DFT results

At the r2SCAN meta-GGA level, rhombohedral RhY$_{3}$O$_{6}$ [R$\bar{3}$, rhombohedral] shows an E above hull of 32 meV per atom, an atomization energy per atom of 6.61 eV per atom and a ρ$_{calc}$ of 5.66 g/cc.
In the lab, CuS (P63/mmc) shows a plasma energy of 4.5 eV (nanostructure, Drude fit). At the r2SCAN meta-GGA level, covellite CuS [P6$_{3}$/mmc, hexagonal] shows an unscreened free-electron (Drude) plasma energy of 3.42 eV, a smallest eigenvalue of the unscreened plasma frequency tensor of 1.42 eV, a lowest volume plasmon energy E$_{p}$ of 1.77 eV, a transparency bandwidth above the plasmon resonance of 0.54 eV, a solar absorptance of an opaque sample of 60 % and a VLT (10 nm film) of 71 %.
At the r2SCAN meta-GGA level, Rb3KAs2O5 [Cm] shows a formation energy per atom of -1.70 eV per atom.
According to r²SCAN+U, tetragonal IrFe$_{2}$O$_{6}$ [P4$_{2}$/mnm, tetragonal] has a shear modulus of 84.6 GPa, a tensile modulus of 222 GPa, a Poisson's ratio of 0.31, a ρ$_{calc}$ of 7.06 g/cc, an incompressibility K of 198 GPa and an elastic anisotropy (universal index) of 1.7.
At the r²SCAN+U level, monoclinic MnK$_{2}$P$_{2}$O$_{7}$ [P2$_{1}$/c, monoclinic] shows a separation of the two highest valence bands in the VBM spin channel of 0.00 eV.
At the r²SCAN+rVV10 level, cubic Fr$_{2}$NaCmCl$_{6}$ [Fm$\bar{3}$m, cubic] shows an absolute local spin moment on curium including SOC of 6.48 Bohr magnetons and a total spin magnetic moment with spin-orbit coupling of 6.83 μB per formula unit.
At the r2SCAN meta-GGA level, trigonal Zn$_{2}$Cu$_{2}$Eu$_{3}$P$_{4}$ [P$\bar{3}$m1, trigonal] shows a ħω_p of 1.31 eV, a √⟨v_F²⟩ of 2.36 ×10⁵ m/s, a ρλ of 73.1 ×10⁻¹⁶ Ω m², a smallest intraband plasma frequency of 0.65 eV, an ω$_{p}$,max of 1.53 eV and a resistivity–mean free path product along the best axis of 54.0 ×10⁻¹⁶ Ω m².
At the r2SCAN meta-GGA level, monoclinic ZnRhY$_{2}$ [P2$_{1}$/m, monoclinic] shows a nearest-neighbour Rh–Zn distance of 2.68 angstrom, a nearest-neighbour Y–Rh distance of 2.92 angstrom and a nearest-neighbour Y–Zn distance of 2.94 angstrom.